First-principles data

InGa3N2As2 [Pm] was studied in DFT (PBEsol), where its formation energy equals -0.14 eV/atom.
When ZnO (F-43m) is measured, a = 4.463 Å (zinc blende). When ZnO (zincite, P63mc) is measured, the density is 5.68 g/cm³ (from specific gravity). Within DFT (PBE), zinc-blende ZnO is found to have a lattice constant a of 4.629 Å, a density of 5.450 g/cm³, a mean distance to the nearest neighbour of 2.004 Å and a mean distance from O to its 4 nearest neighbours of 2.004 Å.
PbSi2C3 [Imm2] was studied in DFT (PBE), where its volume equals 12.7 Å³/atom.
Within DFT (PBE), Pt4GeSi3 [Pm] is found to have a lattice constant a of 5.710 Å, a lattice constant b of 3.659 Å, a lattice constant c of 6.032 Å, a density of 12.35 g/cm³, a mean distance to the nearest neighbour of 2.446 Å and a β of the conventional cell of 90.20 °.
In the lab, GeS (Pnma) shows an electron affinity of 4.11 eV (photoemission ionisation energy minus band gap). A nanosheet of orthorhombic GeS [Pnma] (1 layer) was studied in revPBE, where its electron affinity equals 3.19 eV.
As measured, MnSi (P213) has a saturation moment per atom of 0.2 μB (below Curie temperature). Within DFT (PBEsol), B20 MnSi [P213] is found to have a net magnetic moment of 0.45 μB/atom.
Within PBE+D3(BJ), the (11-20) facet of ZnSiN2 [R3m] (4.5 Å film) is found to have an electron affinity of 4.49 eV.
Nb2Si3C5 [Imm2] was studied in AM05, where its density of states within about 0.4 eV of the Fermi level equals 0.489 states/eV per atom.